As measured, SiO2 (P3121) has a highest zone-centre phonon of 1157 cm⁻¹ (1.5 K, infrared reflectivity fit). According to Vashishta (force field), quartz (silica) in P3121 (remark: without LO-TO splitting) has a highest phonon wavenumber at q = 0 (without LO–TO splitting) of 576 cm⁻¹.